Simulation summary

Compound  Symmetry  Method  Refractive index  Refractive index anisotropy (Δn)  lab value
rubidium sodium magnesium fluoride RbNaMg2F6  Pmc2_1, orthorhombic  r2SCAN, of the electrons alone, at long wavelengths  1.418  0.005  -
RbIBr2 (rubidium dibromoiodate)  P2_1/m, monoclinic  r2SCAN, of the electrons alone, at long wavelengths  1.987  0.866  -
Sr3O(O2)2  C2/m, monoclinic  r2SCAN, of the electrons alone, at long wavelengths  1.805  0.079  -
sodium lithium bromide NaLi2Br3  Cmc2_1, orthorhombic  r2SCAN, of the electrons alone, at long wavelengths  1.586  0.014  -
AgBr  P63/mmc  r2SCAN, of the electrons alone  2.272  0.013  AgBr (Fm-3m): refractive index 2.2 (infrared)
sodium calcium zirconium fluoride Na2CaZrF8  I-4, tetragonal  r2SCAN, of the electrons alone, at long wavelengths  1.470  0.017  -
Lu2ZrH2O4  I4/mmm, tetragonal  r2SCAN, of the electrons alone, at long wavelengths  2.195  0.119  -
potassium holmium titanium oxide KHoTi2O6  Pbcm, orthorhombic  r2SCAN, of the electrons alone, at long wavelengths  2.305  0.096  -
Ta2O5  I41/amd  r2SCAN, of the electrons alone, at long wavelengths  2.208  0.153  Ta2O5 (phase not stated): refractive index 2.24 (single crystal, at 514.5 nm)
Ca2P2O7 (dicalcium diphosphate)  C2/m, monoclinic  r2SCAN, of the electrons alone, at long wavelengths  1.624  0.029  Ca2P2O7 (phase not stated): refractive index 1.585 (at 589 nm)
Ag4CuI4Br  I-4, tetragonal  r2SCAN, of the electrons alone, at long wavelengths  2.205  0.014  -
Al2O3  Pbcn  r2SCAN, of the electrons alone, at long wavelengths  1.784  0.003  Al2O3 (phase not stated): refractive index 1.768 (wavelength and polarisation not clearly stated), size of the birefringence 0.008
sodium lithium aluminum fluoride Na3Li3Al2F12  Ia-3d, cubic  r2SCAN, of the electrons alone, at long wavelengths  1.357  0.000  refractive index 1.34 (powder, at 589 nm, grain immersion)
Cs2SbF7  Fm-3m, cubic  r2SCAN, of the electrons alone, at long wavelengths  1.600  0.000  -
Pb6O(BO3)3F  Pbcm, orthorhombic  r2SCAN, of the electrons alone, at long wavelengths  2.051  0.093  -
PdAsP  Cc, monoclinic  r2SCAN, of the electrons alone, at long wavelengths  4.410  0.588  -
lithium radium fluoride LiRaF3  Pm-3m, cubic  r2SCAN, of the electrons alone, at long wavelengths  1.596  0.000  -
CuC4N3  Cc, monoclinic  r2SCAN, of the electrons alone, at long wavelengths  1.724  0.491  -
Li2WO4  R-3  r2SCAN, of the electrons alone, at long wavelengths  1.642  0.002  refractive index 1.658 (powder, at 589 nm, in the basal plane, grain immersion)
rubidium bismuth oxide RbBiO2  R-3m, rhombohedral  r2SCAN, of the electrons alone, at long wavelengths  2.241  0.458  -
La2Be2O5 (BEL)  C2/c, monoclinic  r2SCAN, of the electrons alone, at long wavelengths  2.056  0.078  -
NaMgVO4  Cmcm  r2SCAN, of the electrons alone, at long wavelengths  1.797  0.047  -
tantalum niobium oxide TaNbO5  Pmn2_1, orthorhombic  PBE+D3, of the electrons alone, at long wavelengths  2.262  0.170  -
Ca2ScP2F  P-3m1, trigonal  r2SCAN, of the electrons alone, at long wavelengths  2.890  0.545  -
Zr2N2S  P6_3/mmc, hexagonal  r2SCAN, of the electrons alone, at long wavelengths  2.930  0.013  -
Li2CdSiO4  I-42m, tetragonal  r2SCAN, of the electrons alone, at long wavelengths  1.766  0.058  -
KNO2 (potassium nitrite)  Cm, monoclinic  r2SCAN, of the electrons alone, at long wavelengths  1.432  0.219  KNO2 (R-3m): refractive index 1.4 (at 589 nm, along c)
cesium lutetium molybdenum oxide CsLuMo2O8  P-3m1, trigonal  r2SCAN, of the electrons alone, at long wavelengths  1.682  0.059  -
KNaB2O4  R-3, rhombohedral  r2SCAN, of the electrons alone, at long wavelengths  1.530  0.101  -
titanite (calcium titanosilicate)  C2/c, monoclinic  r2SCAN, of the electrons alone, at long wavelengths  2.028  0.213  refractive index 2.034 (sphene (titanite), at 589 nm, greatest principal value); CaTiSiO5 (sphene (titanite), P21/c): size of the birefringence 0.12 (single crystal, at 589 nm)
Sn3SeS2  P2_1/c, monoclinic  r2SCAN, of the electrons alone, at long wavelengths  3.446  0.194  -
lithium copper arsenide Li2CuAs  F-43m, cubic  r2SCAN, of the electrons alone, at long wavelengths  3.630  0.000  -